Calculated properties

Within DFT (r2SCAN), Ru2AlSi [Fm-3m] (+1% uniaxial strain along [110], other dimensions held) is found to have a calculated band gap of 0.00 eV.
Within DFT (LDA), Zr2Ru3In [P4/mmm] (remark: doubtful: it includes the strain energy of another functional's geometry) is found to have a formation energy of -0.45 eV/atom.
Within PET-OMat-S (machine-learned potential), ZrTiGeSi3 [C2] is found to have a volume of 16.0 Å³/atom.
Within PET-MAD-S 1.6 (machine-learned potential), Li4CuNF2 [Immm] is found to have a volume of 11.9 Å³/atom.
Within DFT (r2SCAN), ZrO2 [P42/nmc] (at 20 GPa) is found to have an elastic constant C33 of 490.8 GPa, an elastic constant C44 of 74.66 GPa, a Poisson's ratio (Hill average) of 0.318, a longitudinal speed of sound in a polycrystal of 8.274 km/s, a transverse speed of sound in a polycrystal of 4.279 km/s and an elastic Debye temperature of 653.9 K. Measurements on ZrO2 (phase not stated) at ambient pressure find a longitudinal speed of sound of 7020 m/s (ceramic, sample density 5.70 g/cm3) and a transverse speed of sound of 3660 m/s, or 3.66 km/s (ceramic, sample density 5.70 g/cm3). Measurements on ZrO2 (tetragonal, P42/nmc) at ambient pressure find a Poisson's ratio of 0.31 (TZP ceramic).
Within AM05, AlSb [P63/mmc] is found to have a mean Fermi velocity of 8.568 10⁵ m/s and an energy relative to the zinc blende structure of 134.3 meV/atom.
Se4O9 [R-3] was studied in vdW-DF3-opt1, where its volume equals 12.4 Å³/atom.
Within hybrid DFT (HSE06), SnGe5C2 [R3m] (+1.5% biaxial strain in the (0001) plane) is found to have a density of states within about 0.2 eV of the Fermi level of 0.065 states/eV per atom, an energy relative to the unstrained cell of 5.097 meV/atom and a mean in-plane stress, positive in tension of 2.709 GPa.
Within DFT-PBEsol, CaSeO4 [I41/amd] is found to have a formation energy of -1.73 eV/atom. In the lab, CaSeO4 (phase not stated) shows a formation enthalpy of -265.25 kcal/mol (298 K).
Within DFT-PBEsol, SrZnAgSn2 [I-4m2] (on the lattice of SrMgAgSn2) is found to have a resistivity times mean free path, ρλ (along c) of 30.43 10⁻¹⁶ Ω m².
FrRuCl2F4 [P-1] was studied in DFT-PBEsol (remark: not the ground state), where its transverse speed of sound in a polycrystal equals 1.007 km/s and its elastic Debye temperature equals 118.9 K.
Cs2SnBrCl3I2 [Fmm2] was studied in DFT (r2SCAN) (remark: without LO-TO splitting), where its highest zone-center phonon frequency equals 278 cm-1.
Within DFT (LDA), otavite (CdCO3) (at 4.5 GPa) is found to have a volume of 10.5 Å³/atom. Experiment gives CdCO3 (R-3c) at ambient pressure a volume of 11.39 Å³/atom (diffraction).
CdIn2Se4 [P-42m] was studied in SevenNet-l3i5 (machine-learned potential), where its volume equals 30.4 Å³/atom.
Within PET-OMat-S+D3(BJ) (machine-learned potential), Cd4ZnTe5 [I-4m2] is found to have a lowest optical phonon at the zone centre (negative if imaginary) of 27.30 cm⁻¹.
Within DFT-PBEsol, Zr5Ni3 [P4/mmm] (on the lattice of Ti5Ni3) (remark: without LO-TO splitting) is found to have a highest zone-center phonon frequency of 296 cm-1.
WCuIrRh [I-4m2] was studied in PET-OMat-S (machine-learned potential) (remark: without LO-TO splitting), where its highest zone-center phonon frequency equals 216 cm-1.
Mn6FeCoNi4 [I4/mmm] was studied in optB86b-vdW, where its net magnetic moment equals 2.04 μB/atom.
Ga6As5Sb [P3m1] was studied in DFT (LDA) (remark: doubtful: it includes the strain energy of another functional's geometry), where its formation energy equals -0.25 eV/atom.
Within MACE-MPA-0 (machine-learned potential), Au2AgZn [P4/mmm] is found to have an elastic constant C44 of 43.07 GPa, a Poisson's ratio (Hill average) of 0.412, a longitudinal speed of sound in a polycrystal of 3.080 km/s, a transverse speed of sound in a polycrystal of 1.193 km/s and an elastic Debye temperature of 156.2 K.
CaAg3Al2 [Cmmm] was studied in DFT-PBEsol, where its longitudinal speed of sound in a polycrystal equals 4.808 km/s, its transverse speed of sound in a polycrystal equals 2.644 km/s and its elastic Debye temperature equals 328.5 K.
Within r²SCAN+SOC, Sn3PbSi [R3m] is found to have a density of states within about 0.2 eV of the Fermi level of 0.094 states/eV per atom.
Within PET-MAD-S 1.6 (machine-learned potential), Sn3Pb5 [P-43m] is found to have a bulk modulus of 36 GPa.
Within DFT-PBEsol, BaCuGe2 [R-3m] (on the lattice of BaPdGe2) is found to have a phonon-limited resistivity at 300 K of 64.4 μΩ cm.
NiLuZn [P-62m] was studied in DFT (r2SCAN), where its volume equals 16.7 Å³/atom.
Within PET-OMAD-S (machine-learned potential), Mg4TeS2Se [Pmm2] is found to have a bulk modulus of 47 GPa.
Within PET-OMAD-S (machine-learned potential), Cd2HgS2Te [Imm2] is found to have a volume of 27.8 Å³/atom.
Ga2AlNP2 [Imm2] was studied in AM05, where its volume equals 16.9 Å³/atom.
In5N2PAs2 [R3m] (+2.4% biaxial strain in the (0001) plane) was studied in HISS, where its calculated band gap equals 0.00 eV.
Within PET-OMat-S (machine-learned potential), KMg2Cd2Sb3 [R-3m] is found to have a volume of 31.6 Å³/atom.
Within PET-MAD-S 1.6 (machine-learned potential), BiAlPAs [P-4m2] is found to have a volume of 27.4 Å³/atom.
Within PBEsol+SOC, wolframite-type NiMoO4 [P2/c] (-2% biaxial strain in the (010) plane) (remark: not the ground state) is found to have a net magnetic moment of 0.33 μB/atom.